At the GGA-PBE level, monoclinic Bi4OSe4Te (Cm) (remark: doubtful: it includes the strain energy of another functional's geometry) shows a formation energy of -0.4 eV atom⁻¹. According to r2SCAN+D3(BJ), monoclinic ZnC2S4 (P2_1/c) has a V/N of 18 Å³/atom. At the r²SCAN level, FeB-type MnB (Pnma) (antiferromagnetic order between adjacent (010) planes) shows a density of states within about 0.2 eV of the Fermi energy of 0.450 states/eV per atom and a maximum local spin moment of 2.334 μB. At the GGA-PBEsol level, α-Ti (P6_3/mmc) ((0001) plane strained biaxially by -0.5%) shows a lowest optical phonon frequency at Γ (imaginary shown as negative) of 121.5 cm^-1. According to PET-MAD-S 1.6 (machine-learned potential), AgCuHgI4 (P222) has an incompressibility of 18 GPa. At the B3LYP level, monoclinic Ge2SiN4 (Cc) ((001) plane strained biaxially by -1.5%) shows a theoretical E_g^dir of 4.654 eV. At the LDA level, rhombohedral NaVSe2 (R-3m) shows a density of states at the Fermi energy of 1.492 states/eV per atom, an average Fermi velocity of 1.044 10⁵ m/s, a spin polarization near the Fermi level of 100 % and a maximum local spin moment of 2.248 μB. According to revPBE, hexagonal NbN (P6_3mc) (remark: doubtful: it includes the strain energy of another functional's geometry) has a formation energy of -0.6 eV atom⁻¹. Experimentally, NbN (phase not stated) has a formation enthalpy of -237.7 kJ/mol (298 K). At the GGA-PBEsol level, monoclinic K5SnAs3 (P2_1/c) ((001) plane strained biaxially by +0.5%) shows a V/N of 32 Å³/atom. In experiments on unstrained K5SnAs3 (P21/c), the volume is 32.29 Å³/atom (293 K, diffraction). According to GGA-PBE, orthorhombic Nd3Mn2Sn7 (Cmmm) has an a of 4.734 Å, a cell parameter along the b axis of 27.71 Å and a length of lattice vector c of 4.672 Å. At the vdW-DF-cx level, orthorhombic Mo3SnS4Se4 (Pmm2) shows a V/N of 21 Å³/atom. According to r2SCAN+D3(BJ), GaB5N3P3 (P3m1) (at 4.5 GPa) has a density of states within about 0.4 eV of the Fermi energy of 0.093 states/eV per atom. At the GGA-PBE level, monoclinic ordered Hf0.25Ti0.75O2 (C2/m) (shear strain of +3.6% between the [001] and [010] directions) shows a reciprocal of the direction-averaged inverse hole effective mass of 2.976 m₀, an E_strain of 5.043 meV per atom and a σ_shear of 4.011 GPa. According to PBE+D3(BJ), Ga2TeSe (P3m1) (at 4 GPa) has an a of 3.840 Å, a length of lattice vector c of 30.86 Å, a density of 5.832 g/cm^3, an average distance from each atom to its closest neighbor of 2.473 Å, a minimum distance from Ga to its nearest neighbors of 2.393 Å and a distance from gallium to the furthest atom in its first coordination sphere of 2.603 Å. According to r²SCAN, Na2MnSnO4 (Pmn21) has a total magnetic moment per atom of 0.6 μB per atom. At the PBE+D3(BJ) level, cubic LiH (Fm-3m) (ε_[110] = -1.5%, uniaxial) shows a lowest optical phonon frequency at Γ (imaginary shown as negative) of 663.8 cm^-1. According to SevenNet-l3i5+D3(BJ) (machine-learned potential), tetragonal Ge2ZrTiO8 (P-42m) has a V/N of 10 Å³/atom. According to GGA-PBE, orthorhombic ScNbO4 (Cmmm) has a transverse sound velocity v_t of the polycrystalline aggregate of 4.425 km/s and a θ_D from elastic constants of 639.4 K. According to AM05, monoclinic FeTi2S4 (C2/m) has a density of states within about 0.2 eV of the Fermi energy of 0.545 states/eV per atom. At the HSE06@PBE level, orthorhombic Pb8S2Se3Te3 (Pmm2) (+2% [001] uniaxial strain, lateral dimensions fixed) shows a theoretical E_g^dir of 1.024 eV. At the PBE+D3(BJ) level, trigonal VW2MoS8 (P3m1) shows an a of 3.149 Å, a length of lattice vector c of 23.93 Å, a density of 6.228 g/cm^3, an average distance from each atom to its closest neighbor of 2.388 Å, a minimum distance from S to its nearest neighbors of 2.344 Å and a distance from sulfur to the furthest atom in its first coordination sphere of 2.406 Å. At the r²SCAN level, orthorhombic In6P5As (C222) ((001) plane strained biaxially by +2.4%) shows a V/N of 27 Å³/atom. At the LAK level, A15 Ti3Hg shows a formation energy of 0.1 eV atom⁻¹. According to r²SCAN, a nanosheet of ordered MoS1.5Te0.5 (+1.5% in-plane biaxial strain) has a CBM effective mass of 0.44 m₀.